Computed values

Sr4Pd8BiSb3 (space group Fmm2) by r2SCAN -> volume 24.0 Å³/atom
Bi4S5Se (space group C2/m) by PBEsol -> volume 28.1 Å³/atom
Mg4CdBeS3Te3 (space group Cm) by PBEsol -> volume 25.7 Å³/atom
CoPd2PtSe6 (space group R-3) by PBEsol -> volume 18.6 Å³/atom
NdAgSn (space group P6_3mc) by r2SCAN -> volume 26.1 Å³/atom
Sn2PtS6 (space group C2/m) by MACE-MPA-0+D3(BJ) (machine-learned potential) -> volume 21.0 Å³/atom
Ta4CrMn (space group Amm2) by r2SCAN -> volume 15.7 Å³/atom
nadorite (PbSbO2Cl) by AM05 -> volume 18.8 Å³/atom; vs observed: volume 18.69 Å³/atom (diffraction)
Mo2Sn3Te10 (space group C2/m) by PBEsol -> volume 28.2 Å³/atom
ZrV2Ru3 (space group P4/mmm) by r2SCAN -> volume 14.8 Å³/atom
KNa2P (space group Pmmn) by PBEsol -> volume 27.5 Å³/atom
Ni4Au2Cu2Ag (space group Cm) by EAM (force field) -> volume 13.3 Å³/atom
TaTiRh2Cu8 (space group P-4m2) by PBEsol -> volume 12.4 Å³/atom
Co2NiCu2 (space group R-3m) by PET-OMat-S (machine-learned potential) -> volume 11.2 Å³/atom
VFe3Mn2Ge2N2 (space group Fmm2) by PBEsol (remark: doubtful) -> volume 10.6 Å³/atom
Rb4Hg2O (space group C2/m) by r2SCAN -> volume 38.6 Å³/atom